Compound; Space group; System; Method; Volume per atom [A^3/atom]; experiment
orthorhombic Ti2BiSb3; Fmm2; -; GGA-PBEsol; 21.6; -
tetragonal HfCu; P4/nmm; -; MACE-MPA-0 (machine-learned potential); 16.8; -
tetragonal Ag2UO4; I4/mmm; -; MACE-MPA-0 (machine-learned potential); 16.3; -
trigonal BaSi2; -; biaxially strained by +0.75% in the (0001) plane; r²SCAN; 25.8; unstrained BaSi2 (P-3m1): volume 25.20 Å³/atom (diffraction)